We ran DFT (PBEsol) on Sb2CrO2Te3 (space group #139) and found that its elastic constant C13 is 38.84 GPa, its elastic constant C33 is 113.0 GPa, its elastic constant C44 is 11.02 GPa, its largest local spin magnetic moment μ_spin is 3.054 μB, its VRH Poisson's ratio is 0.366 and its polycrystalline longitudinal sound velocity is 3.740 km/s. When B19 MoRh (strained +4.5% in shear between [100] and [001]) is calculated with r2SCAN meta-GGA, the average nearest-neighbor distance is 2.657 Å, the shortest center-to-vertex distance in the Mo coordination polyhedron is 2.622 Å and the longest Mo bond length in the first coordination shell is 2.903 Å. When Mg2CdZnO4 (space group #166) (uniaxially strained by +1% along [0001]) is calculated with HSE06 hybrid DFT, the calculated minimum direct band gap is 3.356 eV. We ran PBEsol+DMFT on L10 NiFe (+1.5% (110) biaxial strain) and found that its maximum dynamically screened moment of a d shell in the paramagnetic state is 2.243 μB and its maximum equal-time d-shell moment is 2.591 μB. When MgCdZnS3 (space group #160) ([11-20] axis strained by +2%, remaining dimensions unchanged) is calculated with HSE06 hybrid DFT, the calculated energy gap is 2.8 eV. We ran GW (G0W0@HSE06) on Tl2CaGeS4 (space group #121) and found that its calculated energy gap is 2.2 eV. We ran HISS on T′-phase La2CuO4 (+2% (110) biaxial strain) (remark: without LO-TO splitting) and found that its highest optical phonon frequency at Γ is 508 1/cm. Measurements on unstrained La2CuO4 (Cmce) find a highest zone-centre phonon of 684 cm⁻¹ (10 K, infrared reflectance with Kramers-Kronig analysis). We ran r2SCAN meta-GGA on Ga4PN3 (space group Cm) and found that its polycrystalline longitudinal sound velocity is 6.936 km/s, its transverse sound velocity v_t of the polycrystalline aggregate is 3.956 km/s and its θ_D from the mean sound velocity is 550.7 K. When TlPS2Se2 (space group #5) is calculated with DFT-LDA (remark: doubtful: it includes the strain energy of another functional's geometry), the E_form is -0.2 eV atom⁻¹. We ran HISS on B2 NiMn (uniaxially strained by +1.5% along [111]) and found that its calculated energy gap is 0.0 eV. As measured, unstrained NiMn (L1_0, P4/mmm) has a band gap of 0 eV (a metal, no gap). We ran SevenNet-l3i5 (machine-learned potential) on Nb8Ta3W (space group C2/m) and found that its E_form is 0.0 eV atom⁻¹. When KNaHgTe2 (space group #119) is calculated with DFT-LDA, the lowest zone-center optical phonon frequency (negative if imaginary) is 58.42 1/cm. We ran MEAM (force field) on Fe4Al3 (space group #139) (uniaxially strained by +4.5% along [001]) (remark: without LO-TO splitting) and found that its highest optical phonon frequency at Γ is 348 1/cm. When PtRh (space group #123) is calculated with DFT (PBEsol) (remark: doubtful), the average electron speed at the Fermi level is 3.973 10⁵ m/s. When BeMn3Te4 (space group P3m1) (on the lattice of BeCd3Te4) is calculated with HSE06 hybrid DFT, the largest local spin magnetic moment μ_spin is 4.563 μB. We ran DFT (PBEsol) on Ti4N2PSe (space group #187) and found that its E_form is -1.6 eV atom⁻¹.